Calculated properties

ZrSiTe (space group P4/nmm, tetragonal), (100)-plane biaxial strain: +0.5%
functional: PET-OMat-S+D3(BJ) (machine-learned potential)
lowest ω_opt(Γ) (< 0 if imaginary): 100.8 cm-1

rutile SnO2 (space group P4_2/mnm, tetragonal), (001)-plane biaxial strain: +3%
functional: LAK
lowest ω_opt(Γ) (< 0 if imaginary): 153.2 cm-1

ZnCdSeTe (space group Pmm2, orthorhombic), (001)-plane biaxial strain: +2%
functional: Stillinger-Weber (force field)
lowest ω_opt(Γ) (< 0 if imaginary): 96.38 cm-1

TiHfMg2O6 (space group Fm-3m, cubic)
functional: MACE-MPA-0 (machine-learned potential)
lowest ω_opt(Γ) (< 0 if imaginary): -300.2 cm-1

AsSbSeTe2, ultrathin sheet, strained +1.5% along both in-plane axes
functional: PBE
lowest ω_opt(Γ) (< 0 if imaginary): 42.49 cm-1

MgZn3O4 (space group I-42m), +0.75% biaxial strain in the (001) plane
functional: PBE
lowest ω_opt(Γ) (< 0 if imaginary): 137.0 cm-1

Te2MoO9 (space group Cmmm, orthorhombic)
functional: PET-OMAD-S (machine-learned potential)
lowest ω_opt(Γ) (< 0 if imaginary): -416.4 cm-1

ordered Ga0.5Al0.5N (space group P3m1, trigonal), under uniaxial strain of +1% in the [11-20] direction
functional: PBEsol
lowest ω_opt(Γ) (< 0 if imaginary): 181.0 cm-1
mean clamped-ion dielectric constant: 5.143
directionally averaged long-wavelength refractive index: 2.268
experiment: Ga0.5Al0.5N (alloy, P63mc): electronic permittivity 4.4 (film, in the basal plane, infrared ellipsometry)

CuAgPdSb (space group P3m1, trigonal)
functional: PBEsol
lowest ω_opt(Γ) (< 0 if imaginary): 68.15 cm-1

BN (space group F-43m), +1.5% biaxial strain in the (111) plane
functional: PBEsol
lowest ω_opt(Γ) (< 0 if imaginary): 995.6 cm-1
mean clamped-ion dielectric constant: 4.653
directionally averaged long-wavelength refractive index: 2.157
optical anisotropy Δn (ne − no): -0.025
experiment: unstrained BN (cubic (zincblende), F-43m): refractive index 2.117 (at 589 nm, 300 K); unstrained BN (hexagonal layered (hBN), P63/mmc): size of the birefringence 0.9 (single crystal, at 250 nm, optically negative, imaging spectroscopic ellipsometry); unstrained BN (zincblende, F-43m): electronic permittivity 4.46 (300 K)

Mn2RhCoGe2 (space group P-6m2)
functional: PET-OMat-S (machine-learned potential)
lowest ω_opt(Γ) (< 0 if imaginary): 74.87 cm-1

O1-NiO2 (space group P-3m1), +1% biaxial strain in the (0001) plane
functional: PBE+D3(BJ)
lowest ω_opt(Γ) (< 0 if imaginary): 474.3 cm-1

SnCo2CeGe (space group I4mm, tetragonal)
functional: PET-OMat-S (machine-learned potential)
lowest ω_opt(Γ) (< 0 if imaginary): 92.94 cm-1

GaS, sheet, on the lattice of GaSe
functional: r2SCAN
lowest ω_opt(Γ) (< 0 if imaginary): 71.90 cm-1

AuReO4 (space group I41/a)
functional: SevenNet-l3i5 (machine-learned potential)
lowest ω_opt(Γ) (< 0 if imaginary): -32.80 cm-1

ordered W0.5Mo0.5O2 (space group P-6m2, hexagonal), (0001)-plane biaxial strain: -3%
functional: PBE+D3(BJ)
lowest ω_opt(Γ) (< 0 if imaginary): 22.44 cm-1

NbRuN2 (space group P4/mmm, tetragonal), under an applied pressure of 6 GPa
functional: PBE
lowest ω_opt(Γ) (< 0 if imaginary): -250.1 cm-1

rhombohedral SbI3, (0001)-plane biaxial strain: +2%
functional: PBE+D3(BJ)
lowest ω_opt(Γ) (< 0 if imaginary): 35.54 cm-1
mean clamped-ion dielectric constant: 7.373
directionally averaged long-wavelength refractive index: 2.715
experiment: unstrained SbI3 (R-3): electronic permittivity 4.4 (along c), refractive index 2.78 (at 589 nm, 298 K)

AgIn (space group P-6m2), +1.5% uniaxial strain along [11-20]
functional: RPBE
lowest ω_opt(Γ) (< 0 if imaginary): 59.69 cm-1

Co2RhTa (space group P4/mmm, tetragonal), under biaxial strain of +1.5% in the (100) plane, other dimensions fixed
functional: PBE
lowest ω_opt(Γ) (< 0 if imaginary): 119.5 cm-1

In2CN (space group P4/mmm, tetragonal)
functional: PBE
lowest ω_opt(Γ) (< 0 if imaginary): 111.8 cm-1

hexagonal close-packed Ag
functional: PBEsol
lowest ω_opt(Γ) (< 0 if imaginary): 69.12 cm-1

TiSi2 (space group Immm, orthorhombic)
functional: r2SCAN
lowest ω_opt(Γ) (< 0 if imaginary): 218.4 cm-1

C, ultrathin sheet, uniaxial strain of -1.5% parallel to the shortest primitive vector
functional: PET-MAD-S 1.6 (machine-learned potential)
lowest ω_opt(Γ) (< 0 if imaginary): 811.8 cm-1